Simulation summary

HSEsol run on ordered Ga0.25In0.75As in No. 10, at p = 1.5 GPa finished: theoretical band gap = 0.00 eV [experimental value: Ga0.25In0.75As (alloy, F-43m) at ambient pressure: band gap = 0.57 eV (13 K, photoluminescence)]
HSE06 run on Ga2SiS in No. 122 finished: energy of formation = -0.32 eV per atom
r²SCAN run on CsKRb2Li4Te4 in No. 107, (001) biaxial strain, ε = -1.5% finished: lowest optical phonon at the zone centre (negative if imaginary) = 53.31 cm⁻¹, mean electronic relative permittivity = 4.170, long-wavelength refractive index (mean over directions) = 2.042, birefringence (extraordinary less ordinary index) = -0.066
r2SCAN+D3(BJ)-ATM run on SrCl4 in P-1 (remark: doubtful) finished: mean electron mass = 1.76 electron masses
r2SCAN+SOC run on PtRh3 in No. 25 finished: energy of formation = 0.05 eV per atom
PBEsol+DMFT run on Sc5FeSe6 in No. 162, at the lattice parameters of Sc5FeTe6 finished: theoretical band gap = 0.00 eV
LDA run on InGaAl3N5 in No. 44 finished: theoretical smallest direct gap = 2.168 eV
PET-OMat-S (machine-learned potential) run on CsRbLi2Cl4 in Amm2 finished: energy of formation = -2.04 eV per atom
r2SCAN-L run on Al2PAs in R-3m, +2.4% biaxial strain in the (0001) plane finished: density of states within about 0.2 eV of the Fermi level = 0.343 states/eV per atom, energy relative to the unstrained cell = 9.935 meV/atom, mean in-plane stress, positive in tension = 3.890 GPa
r²SCAN run on NbVB2 in No. 38 finished: energy of formation = -0.83 eV per atom
PBE0+SOC run on Al2GeS in No. 122, (110) biaxial strain, ε = -1% finished: theoretical smallest direct gap = 2.698 eV, energy relative to the unstrained cell = 2.047 meV/atom, mean in-plane stress, positive in tension = -1.508 GPa
r²SCAN run on TiCu4 in I4/m finished: lattice constant a = 5.797 Å, lattice constant c = 3.665 Å, density = 8.146 g/cm³, mean distance to the nearest neighbour = 2.573 Å [experimental value: a = 5.84, c = 3.62 Å (α, D1a, MoNi4 type)]
OFR2 run on Pt2CuAl in No. 123 finished: energy of formation = -0.70 eV per atom
LDA+SOC run on NbCu2 in No. 139 finished: density of states within about 0.2 eV of the Fermi level = 0.712 states/eV per atom, mean Fermi velocity = 5.720 10⁵ m/s
r²SCAN run on Cd2P2O7 (cadmium pyrophosphate) in No. 12 finished: lowest optical phonon at the zone centre (negative if imaginary) = 71.36 cm⁻¹
GGA-PBEsol run on ZrTaNb in I4mm, on the lattice of TiTaNb finished: mean distance to the nearest neighbour = 2.764 Å, mean distance from the Zr site to its 14 nearest neighbours = 3.019 Å
rVV10 run on SnPtS2Te2 in No. 10, -1.2% axial strain in the [100] direction (remark: doubtful: it relaxed to a cell whose proportions differ from the given one's by over 8%) finished: volume = 25.8 Å³ per atom
DD-r2SCANH+SOC run on SrPb2O2I2 in No. 12, biaxially strained by +3% in the (001) plane, cell otherwise fixed finished: theoretical band gap = 3.88 eV
LDA+SOC run on NbSn2PtS8 in No. 10 (remark: doubtful: it includes the strain energy of another functional's geometry) finished: energy of formation = -0.59 eV per atom
GGA-PBEsol run on NbB3 in No. 166, at the lattice parameters of MoB3 finished: density of states within about 0.2 eV of the Fermi level = 0.412 states/eV per atom
GGA-PBEsol run on BaSrGa4O8 in P-31m finished: elastic constant C33 = 145.4 GPa, elastic constant C44 = 41.76 GPa, Poisson's ratio (Hill average) = 0.330, longitudinal speed of sound in a polycrystal = 5.363 km/s, transverse speed of sound in a polycrystal = 2.700 km/s, elastic Debye temperature = 370.0 K
HSE06 run on NbNi4 in No. 87, at the lattice parameters of NbPt4 finished: lowest optical phonon at the zone centre (negative if imaginary) = -60.47 cm⁻¹
HSEsol run on W2Ti2Ge3Si5 in No. 99 finished: volume = 14.0 Å³ per atom
HSE06 run on InAgSe2 in No. 10 finished: theoretical band gap = 0.63 eV [experimental value: InAgSe2 (chalcopyrite, I-42d): band gap = 1.24 eV]
GAM run on Pd5AgS in P4/mmm (remark: doubtful) finished: density of states within about 0.2 eV of the Fermi level = 0.553 states/eV per atom
HSE06 run on Pt7Cu in No. 225 finished: energy of formation = -0.12 eV per atom
MS-B86bl run on PtAl6Si2 in No. 189 finished: volume = 16.3 Å³ per atom
r²SCAN run on Cu2GaAlS3Se in No. 1, at the lattice parameters of Cu2InAlS3Se finished: lowest optical phonon at the zone centre (negative if imaginary) = 74.99 cm⁻¹
PET-OMat-S (machine-learned potential) run on B7AlN4P4 in P3m1 finished: energy of formation = -0.41 eV per atom
HSE06 run on Ti3Mo3Ge2Si in No. 189, +1% axial strain in the [0001] direction (remark: without LO-TO splitting) finished: top optical phonon = 448 cm⁻¹
PET-MAD-S 1.6 (machine-learned potential) run on Ba2AuCu2 in No. 166 finished: energy of formation = -0.21 eV per atom
GGA-PBEsol run on MgAuAl4 in No. 12 (remark: without LO-TO splitting) finished: top optical phonon = 326 cm⁻¹